Hg2S6SnZn3 in P1 (-1.2% strain applied along the [100] axis) was studied in PET-OMAD-S (machine-learned potential), where its volume equals 22.9 Å³/atom.

Within PET-OMat-S (machine-learned potential), CoCu7 in Fm-3m (remark: not the ground state) is found to have a volume of 11.7 Å³/atom.

Within PET-OMat-S (machine-learned potential), RbKCl2F12 in R-3 is found to have a volume of 16.1 Å³/atom.

AlBr6Mg in Fm-3m was studied in r2SCAN-L, where its volume equals 33.3 Å³/atom.

C8H5NiS5 in P21 (at 6 GPa) was studied in MACE-MPA-0+D3(BJ) (machine-learned potential) (remark: doubtful: it relaxed to a cell whose proportions differ from the given one's by over 8%), where its volume equals 11.2 Å³/atom. Experimentally, C8H5NiS5 (P21) at ambient pressure has a volume of 14.36 Å³/atom (293 K, diffraction).

Within MACE-MPA-0 (machine-learned potential), B2Cr3 in P4/mbm is found to have a volume of 8.9 Å³/atom.

Within DFT-HSE06, Pt2Ru3Sc6 in Immm is found to have a volume of 17.9 Å³/atom.

Within HSE12s, Li2RhGa in F-43m is found to have a volume of 13.0 Å³/atom. In experiments on Li2RhGa (F-43m), the volume is 13.72 Å³/atom (diffraction).

Cs2F6NaSb in Fm-3m was studied in DFT-PBEsol, where its volume equals 18.6 Å³/atom.

C7H3ClN2O2 in P-1 (-1.6% strain applied along the [010] axis) was studied in HSE06+D3, where its volume equals 12.6 Å³/atom. Experimentally, unstrained C7H3ClN2O2 (P-1) has a volume of 12.91 Å³/atom (294 K, diffraction).

Ba4ZnAg2Al in Pmm2 (Pmm2 order with 0% unlike pairs) was studied in MACE-MPA-0 (machine-learned potential), where its volume equals 37.0 Å³/atom.

Within MACE-MPA-0 (machine-learned potential), Si2CGe in Cmm2 is found to have a volume of 15.3 Å³/atom.